Calculated properties

Within PBE0, LaYO3 [#156] (under an applied pressure of 6 GPa) is found to have a theoretical minimum direct band gap of 6.730 eV. When unstrained Mg2SiO4 (forsterite, olivine, Pnma) is measured, the band gap is 8.8 eV (approximate). Mg2SiO4 [#227] (under biaxial strain of -0.8% in the (001) plane) was studied in PBE, where its theoretical minimum direct band gap equals 5.197 eV. Within HSE06@PBE, BeZnSeTe [#160] (+3% [0001] uniaxial strain, lateral dimensions fixed) is found to have a theoretical minimum direct band gap of 2.176 eV. In experiments on unstrained ZnS (β, F-43m), the band gap is 3.6 eV (0 K). Within HSE06@PBE, cubic ZnS (under biaxial strain of +1% in the (001) plane) is found to have a theoretical minimum direct band gap of 3.301 eV. Measurements on Li3Sb (Fm-3m) find a smallest direct gap of 3.1 eV (film, optical). cubic Li3Sb was studied in HSE06@PBE, where its theoretical minimum direct band gap equals 3.055 eV. When TiO2 (I41/amd) is measured, the smallest direct gap is 3.5 eV (anatase). anatase TiO2 [I41/amd] was studied in PBEsol, where its theoretical minimum direct band gap equals 2.414 eV. As measured, MgGeP2 (sphalerite, F-43m) has a band gap of 2.0 eV. chalcopyrite MgGeP2 was studied in PBEsol, where its theoretical minimum direct band gap equals 1.292 eV. perovskite KMgF3 (under biaxial strain of +1.6% in the (001) plane) was studied in LDA, where its theoretical minimum direct band gap equals 7.078 eV. half-Heusler LiZnP (ε_[001] = -1%, uniaxial) was studied in GW (G₀W₀@PBEsol), where its theoretical minimum direct band gap equals 2.371 eV. When Al0.5In0.5N (alloy, wurtzite, P63mc) is measured, the optical gap is 2.56 eV (film, sputtered on sapphire, degenerate n-type 10^20-10^21 cm-3, Burstein-Moss shifted). InAlN2 [#166] (in the unit cell of ScAlN2) was studied in LDA (VWN), where its theoretical minimum direct band gap equals 2.560 eV. Within PBEsol+D3, CaMg2Sb2 [#164] (under an applied pressure of 3 GPa) is found to have a theoretical minimum direct band gap of 1.428 eV. Within HSE06@PBE, BeCdSSe [#156] (under biaxial strain of -3.6% in the (0001) plane) is found to have a theoretical minimum direct band gap of 1.412 eV.